Ge1 Si1 in Pmma, -0.5% biaxial strain in the (001) plane by PBEsol -> VRH shear modulus G 56.58 GPa, aggregate Young's modulus Y (VRH) 138.4 GPa, E(ε) − E(0) 0.516 meV per atom, average in-plane stress (σ_xx + σ_yy)/2 (tensile > 0) -0.764 GPa, Hill-averaged Poisson ratio 0.223
Ag1 Al1 Cu2 in P-3m1 by PET-MAD-S 1.6 (machine-learned potential) -> VRH shear modulus G 48.08 GPa, aggregate Young's modulus Y (VRH) 126.3 GPa, C11 178.2 GPa, C12 94.18 GPa, C13 63.60 GPa, C33 219.1 GPa
Mg1 Sn1 Zn1 in F-43m by PET-OMAD-S (machine-learned potential) -> VRH shear modulus G 21.76 GPa, aggregate Young's modulus Y (VRH) 57.64 GPa, C11 77.80 GPa, C12 43.02 GPa, C44 25.29 GPa, Hill-averaged Poisson ratio 0.324
MgAgBi in F-43m by PET-OMAD-S (machine-learned potential) -> VRH shear modulus G 14.44 GPa, aggregate Young's modulus Y (VRH) 39.71 GPa, C11 63.25 GPa, C12 47.81 GPa, C44 21.93 GPa, Hill-averaged Poisson ratio 0.375
Ag2 Cu1 Ti1 in P3m1 by EAM (force field) -> VRH shear modulus G 33.41 GPa, aggregate Young's modulus Y (VRH) 90.84 GPa, C11 154.7 GPa, C12 96.45 GPa, C13 71.17 GPa, C33 182.7 GPa
Ir1 Pt1 W2 in Pmm2 by SevenNet-l3i5 (machine-learned potential) -> VRH shear modulus G 55.65 GPa, aggregate Young's modulus Y (VRH) 157.8 GPa, Hill-averaged Poisson ratio 0.418, v_L (polycrystal) 4.396 km/s, polycrystalline transverse sound velocity 1.653 km/s, Debye temperature from elastic wave velocities 224.5 K
antifluorite potassium sulphide by PBEsol -> VRH shear modulus G 10.14 GPa, aggregate Young's modulus Y (VRH) 26.16 GPa, C11 36.74 GPa, C12 12.69 GPa, C44 9.05 GPa
Ge1 Mg4 Si1 in P4/mmm by LDA -> VRH shear modulus G 45.40 GPa, aggregate Young's modulus Y (VRH) 108.0 GPa, maximum zone-centre vibrational frequency of the computational cell 332.4 1/cm, mixing energy relative to Mg2Si and Mg2Ge in the Fm-3m structure -0.071 meV per atom, Hill-averaged Poisson ratio 0.190, v_L (polycrystal) 6.692 km/s
epsilon-TiH2 in I4/mmm by PET-OMAD-S (machine-learned potential) -> VRH shear modulus G 18.02 GPa, aggregate Young's modulus Y (VRH) 51.81 GPa, C11 202.4 GPa, C12 98.24 GPa, C13 135.0 GPa, C33 135.9 GPa
Al1 Ga2 N2 P1 in I-4m2 by SevenNet-0 (machine-learned potential) -> VRH shear modulus G 43.83 GPa, aggregate Young's modulus Y (VRH) 115.9 GPa, C11 179.1 GPa, C12 65.98 GPa, C13 91.38 GPa, C33 128.3 GPa
B4 Mg1 Sc1 in Pmmm by PET-OMAD-S (machine-learned potential) -> VRH shear modulus G 152.9 GPa, aggregate Young's modulus Y (VRH) 350.0 GPa, maximum zone-centre vibrational frequency of the computational cell 802.9 1/cm, mixing energy relative to MgB2 and ScB2 in the P6/mmm structure 14.54 meV per atom, Hill-averaged Poisson ratio 0.145, v_L (polycrystal) 10.67 km/s
magnesium oxide (MgO) by PBEsol -> VRH shear modulus G 127.6 GPa, aggregate Young's modulus Y (VRH) 303.0 GPa, C11 300.5 GPa, C12 91.72 GPa, C44 146.0 GPa, maximum zone-centre vibrational frequency of the computational cell 540.6 1/cm [observed: shear modulus 131 GPa (periclase, 298 K, isotropic aggregate (VRH)), Young's modulus 320 GPa (cubic), C11 286 GPa (periclase, single crystal, 298 K), C12 95.1 GPa (periclase, single crystal, 298 K), C44 148 GPa (single crystal, 298 K, adiabatic)]
H1 I3 Na4 in Pm-3m by LDA -> VRH shear modulus G 11.11 GPa, aggregate Young's modulus Y (VRH) 28.28 GPa, maximum zone-centre vibrational frequency of the computational cell 261.7 1/cm, Hill-averaged Poisson ratio 0.273, v_L (polycrystal) 3.216 km/s, polycrystalline transverse sound velocity 1.798 km/s
rhombohedral antimony, at 2 GPa by PBEsol -> VRH shear modulus G 31.86 GPa, aggregate Young's modulus Y (VRH) 80.40 GPa, C11 110.9 GPa, C12 34.77 GPa, C13 39.70 GPa, C33 67.77 GPa [observed: Sb (A7, R-3m) at ambient pressure: shear modulus 19.6 GPa; Sb (R-3m) at ambient pressure: C33 42.7 GPa (single crystal, 293 K, ultrasonic); Sb (rhombohedral, R-3m) at ambient pressure: Young's modulus 78 GPa; Sb (trigonal, R-3m) at ambient pressure: C11 101 GPa (single crystal, 298 K), C12 31.4 GPa (single crystal, 298 K); Sb (α-As type, R-3m) at ambient pressure: C13 27.6 GPa]
rock-salt CsCl in Fm-3m by LDA -> VRH shear modulus G 7.53 GPa, aggregate Young's modulus Y (VRH) 20.02 GPa, C11 47.33 GPa, C12 5.64 GPa, C44 3.18 GPa [observed: CsCl (CsCl type, Pm-3m): shear modulus 10.03 GPa (298 K, Hill average from single-crystal constants, ultrasonic pulse); CsCl (cubic, Pm-3m): Young's modulus 25 GPa (polycrystal, 293 K)]
zinc-blende HgSe in F-43m by PBEsol -> VRH shear modulus G 14.14 GPa, aggregate Young's modulus Y (VRH) 38.87 GPa, C11 61.45 GPa, C12 46.86 GPa, C44 21.97 GPa, Hill-averaged Poisson ratio 0.375 [observed: shear modulus 14.8 GPa (isotropic average of measured elastic constants), C11 69 GPa (0 K, 10 MHz ultrasonic pulse-echo), C12 46.4 GPa (ultrasonic), C44 22.7 GPa (zinc blende, 292 K, ultrasound), Poisson's ratio 0.361 (isotropic average of measured elastic constants)]